Simulation summary

alpha-GeSe in Pnma, No. 62 by rev-vdW-DF2 -> atomic volume 23.6 A^3/atom; vs measured: volume = 22.57 Å³/atom (diffraction)